Simulation summary

ScZn$_{3}$InO$_{6}$ in R3m, no. 160
functional: r2SCAN+D3(BJ)-ATM
average ε$_{∞}$: 4.184
n$_{avg}$ (long-wavelength limit, mean over directions): 2.045

ordered In$_{0.2}$Ga$_{0.8}$P in R3m, no. 160, under uniaxial strain of -1% in the [0001] direction
functional: DFT (PBEsol)
remark: doubtful
average ε$_{∞}$: 10.83
n$_{avg}$ (long-wavelength limit, mean over directions): 3.291

SrLa$_{2}$F$_{8}$ in C2/m, no. 12
functional: DFT (PBEsol)
average ε$_{∞}$: 2.643
n$_{avg}$ (long-wavelength limit, mean over directions): 1.626

BaAg$_{2}$SiSTe$_{3}$ in Cm, no. 8
functional: DFT (PBEsol)
remark: doubtful
average ε$_{∞}$: 9.023
n$_{avg}$ (long-wavelength limit, mean over directions): 3.004

NaLi2H3I2ClBr3 in P1
functional: DFT (r2SCAN)
average ε$_{∞}$: 2.708
n$_{avg}$ (long-wavelength limit, mean over directions): 1.645

Li2BeS2 in Ibam
functional: DFT (PBEsol)
average ε$_{∞}$: 4.824
n$_{avg}$ (long-wavelength limit, mean over directions): 2.196

CsRbTlInO$_{4}$ in P2/m, no. 10
functional: DFT (PBEsol)
average ε$_{∞}$: 4.913
n$_{avg}$ (long-wavelength limit, mean over directions): 2.216

ordered CaSe$_{0.125}$S$_{0.125}$Te$_{0.75}$ in Pmm2, no. 25
functional: DFT (r2SCAN)
average ε$_{∞}$: 4.426
n$_{avg}$ (long-wavelength limit, mean over directions): 2.104

ordered Hg$_{0.25}$Mg$_{0.75}$Te$_{0.75}$Se$_{0.25}$ in R3m, no. 160
functional: DFT (PBEsol)
remark: doubtful
average ε$_{∞}$: 7.076
n$_{avg}$ (long-wavelength limit, mean over directions): 2.660

RbPbSbCl$_{6}$ in P312, no. 149
functional: DFT (PBEsol)
average ε$_{∞}$: 3.276
n$_{avg}$ (long-wavelength limit, mean over directions): 1.810
Δn (n$_{e}$ − n$_{o}$): -0.207

ScPdAs in F-43m, no. 216
functional: DFT (PBEsol)
remark: doubtful
average ε$_{∞}$: 18.77
orientation-averaged phonon thermal conductivity at room temperature: 12.26 W/(m K)
average lattice thermal conductivity of the isotopically pure crystal at room temperature: 12.54 W/(m K)
n$_{avg}$ (long-wavelength limit, mean over directions): 4.332

SrCa2SSe2 in Immm, -1.2% biaxial strain in the (001) plane
functional: r2SCAN+D3(BJ)
average ε$_{∞}$: 4.845
n$_{avg}$ (long-wavelength limit, mean over directions): 2.201

Sc$_{2}$SiGeO$_{7}$ in Cm, no. 8, (001) in-plane biaxial strain of -2.25%, no out-of-plane cell relaxation
functional: AK13
average ε$_{∞}$: 3.365
n$_{avg}$ (long-wavelength limit, mean over directions): 1.835

CsAuClF2 in C2/m
functional: DFT (PBEsol)
average ε$_{∞}$: 2.642
n$_{avg}$ (long-wavelength limit, mean over directions): 1.625

HfPtO$_{4}$ in I4$_{1}$md, no. 109
functional: DFT (PBEsol)
remark: doubtful
average ε$_{∞}$: 7.421
n$_{avg}$ (long-wavelength limit, mean over directions): 2.724

KInS$_{3}$ in Cmc2$_{1}$, no. 36
functional: DFT (r2SCAN)
remark: doubtful
average ε$_{∞}$: 6.820
n$_{avg}$ (long-wavelength limit, mean over directions): 2.611

ordered CsBa$_{0.25}$Sr$_{0.75}$Bi in I-42m, no. 121
functional: DFT (PBEsol)
remark: doubtful
average ε$_{∞}$: 7.157
n$_{avg}$ (long-wavelength limit, mean over directions): 2.675

BaMgPt2O6 in Amm2
functional: DFT (PBEsol)
remark: doubtful
average ε$_{∞}$: 8.315
n$_{avg}$ (long-wavelength limit, mean over directions): 2.884

LaBiO$_{2}$Se in P2$_{1}$/m, no. 11, under uniaxial strain of -1.5% in the [001] direction
functional: r2SCAN+D3(BJ)
average ε$_{∞}$: 6.493
n$_{avg}$ (long-wavelength limit, mean over directions): 2.548

zincblende BeSe, pressurized to 5 GPa
functional: PBEsol+D3(BJ)
average ε$_{∞}$: 6.251
n$_{avg}$ (long-wavelength limit, mean over directions): 2.500
Δn (n$_{e}$ − n$_{o}$): 0.000
measured: BeSe (F-43m) at ambient pressure: electronic permittivity = 6.1

K4H2O2BrCl in Pm
functional: r2SCAN+D3(BJ)-ATM
average ε$_{∞}$: 2.336
n$_{avg}$ (long-wavelength limit, mean over directions): 1.528

RbAlBr$_{3}$Cl$_{3}$ in P1, no. 1
functional: r2SCAN+D3(BJ)-ATM
average ε$_{∞}$: 2.710
n$_{avg}$ (long-wavelength limit, mean over directions): 1.646

ordered ScTa$_{0.5}$Nb$_{0.5}$O$_{4}$ in P-1, no. 2
functional: DFT (PBEsol)
average ε$_{∞}$: 5.615
n$_{avg}$ (long-wavelength limit, mean over directions): 2.369

Hf$_{2}$ZrS$_{6}$ in Cm, no. 8, +2% strain along [100], no Poisson relaxation
functional: DFT (PBEsol)
remark: doubtful
average ε$_{∞}$: 10.76
n$_{avg}$ (long-wavelength limit, mean over directions): 3.280

half-Heusler TiNiSi
functional: DFT (PBEsol)
remark: doubtful
average ε$_{∞}$: 21.31
n$_{avg}$ (long-wavelength limit, mean over directions): 4.617

SrAl$_{2}$Se$_{4}$ in P4/nbm, no. 125
functional: DFT (r2SCAN)
average ε$_{∞}$: 4.893
n$_{avg}$ (long-wavelength limit, mean over directions): 2.212
Δn (n$_{e}$ − n$_{o}$): 0.141

ordered Ga$_{0.2}$Sc$_{0.6}$In$_{0.2}$N in Imm2, no. 44
functional: DFT (PBEsol)
remark: doubtful
average ε$_{∞}$: 9.525
n$_{avg}$ (long-wavelength limit, mean over directions): 3.086

Ca$_{2}$MgO$_{3}$ in Immm, no. 71
functional: DFT (r2SCAN)
average ε$_{∞}$: 3.440
n$_{avg}$ (long-wavelength limit, mean over directions): 1.855

Fr2Na3Cl5 in C2/m
functional: DFT (r2SCAN)
average ε$_{∞}$: 2.464
n$_{avg}$ (long-wavelength limit, mean over directions): 1.570

CaSc$_{2}$O$_{4}$ in Fd-3m, no. 227
functional: DFT (r2SCAN)
average ε$_{∞}$: 3.781
n$_{avg}$ (long-wavelength limit, mean over directions): 1.945
Δn (n$_{e}$ − n$_{o}$): 0.000

KGeP in P3m1
functional: DFT (PBEsol)
remark: doubtful
average ε$_{∞}$: 9.690
n$_{avg}$ (long-wavelength limit, mean over directions): 3.113

LiAgGa$_{2}$S$_{4}$ in I-4, no. 82, in the unit cell of LiAgGa$_{2}$Se$_{4}$
functional: SG4
average ε$_{∞}$: 5.875
n$_{avg}$ (long-wavelength limit, mean over directions): 2.424